First-principles data

With B3PW91, we obtain for GaAl3As3Sb (space group Pmm2) a theoretical bandgap of 2.04 eV.

With HSE06@PBE, we obtain for 1T-SnSe2 (-1% biaxial strain parallel to (0001)) a theoretical bandgap of 0.99 eV. Experiment gives SnSe2 (P-3m1) a band gap of 1.0 eV (n-type).

Calculations on rhombohedral double perovskite Ba2BiTaO6 with HSE06@PBE yield a theoretical bandgap of 3.79 eV. When Ba2BiTaO6 (R-3) is measured, the band gap is 3.2 eV (film, 40 nm, optical absorption).

With PBE0@PBE, we obtain for SnGeF8 (space group C2/m) (under uniaxial strain of +2% in the [010] direction, other dimensions fixed) a theoretical bandgap of 6.45 eV.

Calculations on tetragonal BiOCl (space group P4/nmm) (at 4 GPa) with GW (G0W0@PBEsol) yield a theoretical bandgap of 3.65 eV. In the lab, BiOCl (P4/nmm) at ambient pressure shows a band gap of 3.4 eV.

With DFT-PBE, we obtain for HfSi2O6 (space group C2) a theoretical bandgap of 5.04 eV.

With DFT-PBE, we obtain for MgAl (space group R-3m) (+1% uniaxial strain along [1-100]) a theoretical bandgap of 0.00 eV. In the lab, unstrained MgAl (phase not stated) shows a band gap of 0 eV (metallic, no gap).

With RPBE, we obtain for Na2LiSbO4 (space group P-6m2) a theoretical bandgap of 0.00 eV.

Calculations on MgCd2NiO4 (space group P3m1) with DFT-HSE06 yield a theoretical bandgap of 0.00 eV.

Calculations on Ga3Al2BN6 (space group P3m1) with PW91 yield a theoretical bandgap of 2.94 eV.

With HSEsol, we obtain for HfTiO4 (space group Pc) a theoretical bandgap of 4.72 eV. Measurements on HfTiO4 (orthorhombic, Pbcn) find an optical gap of 3.42 eV (film, annealed, indirect allowed transition, XPS Hf:Ti 0.38:0.62, optical absorption).

Calculations on WMoS4 (space group P-6m2) with PBEsol0 yield a theoretical bandgap of 2.06 eV. When WMoS4 (alloy, P63/mmc) is measured, the band gap is 1.4 eV (photoluminescence at ambient conditions).

With PBE+D3, we obtain for Al5NP4 (space group Imm2) a theoretical bandgap of 0.56 eV.

With DFT-PBE, we obtain for CuAgCl2 (space group P-4m2) a theoretical bandgap of 0.40 eV.

Calculations on InGaZnO4 (space group R3m) with HSEsol yield a theoretical bandgap of 2.90 eV. Experiment gives InGaZnO4 (R-3m) a band gap of 3.27 eV (powder, optical gap).

Calculations on SnGe3 (space group P-6m2) with DFT-HSE06 yield a theoretical bandgap of 0.00 eV.

Calculations on Pb6Se5Te (space group P-6m2) with PBE0 yield a theoretical bandgap of 1.73 eV.

With DFT-PBE, we obtain for Sn2HfTiO6 (space group Pmm2) (using the Ge2HfTiO6 cell parameters) a theoretical bandgap of 1.53 eV.

With DFT-r2SCAN, we obtain for SnGe4Si (space group Imm2) (-1% biaxial strain parallel to (001)) a theoretical bandgap of 0.21 eV.

Calculations on CdHgIn2Al2O8 (space group Pm) (-2.4% biaxial strain in the (001) plane, other dimensions held) with DFT-PBEsol yield a theoretical bandgap of 0.53 eV.

Calculations on Cs2Sn2Br3I3 (space group Pmmm) (+1.5% equibiaxial strain in (001), other strain components zero) with DFT (LDA) (remark: doubtful: the gap is so narrow that the bands may be crossed or inverted) yield a theoretical bandgap of 0.08 eV. In experiments on unstrained Cs2Sn2Br3I3 (alloy, Pm-3m), the band gap is 1.56 eV (diffuse reflectance).

With DFT-PBE, we obtain for Al4PAs3 (space group Pmm2) a theoretical bandgap of 1.34 eV.

Calculations on a freestanding sheet of InSe with WC yield a theoretical bandgap of 1.39 eV.

With DFT (LDA), we obtain for InGa2AlSe6 (space group Cm) a theoretical bandgap of 0.36 eV.

Calculations on HfZrTiO6 (space group P3m1) with PBE0 yield a theoretical bandgap of 4.05 eV.

With PBE0@PBE, we obtain for Li5HfP3 (space group C2/c) a theoretical bandgap of 2.38 eV.

Calculations on h-BN (space group P63/mmc) (-0.75% uniaxial strain along [0001]) with HSE06@PBE yield a theoretical bandgap of 4.73 eV. Measurements on unstrained BN (hexagonal (α-BN), P63/mmc) find a band gap of 6.0 eV (approximate).

With DFT (LDA), we obtain for Ga3AlN3Sb (space group P3m1) (+3% biaxial strain in the (0001) plane) a theoretical bandgap of 0.00 eV.

With DFT-r2SCAN, we obtain for MgZn5S3Se3 (space group P3m1) a theoretical bandgap of 2.18 eV.

Calculations on In2GaAlO6 (space group R3) with HSE06@PBE yield a theoretical bandgap of 3.76 eV.

Calculations on Zn3InAlO6 (space group R3m) (at 3 GPa) with DFT-PBEsol yield a theoretical bandgap of 0.15 eV.

Calculations on InGaS3 (space group R3c) (+3% biaxial strain parallel to (0001)) with PBE0 yield a theoretical bandgap of 1.61 eV. Experimentally, unstrained InGaS3 (P61) has a band gap of 2.73 eV (imaging spectroscopic ellipsometry).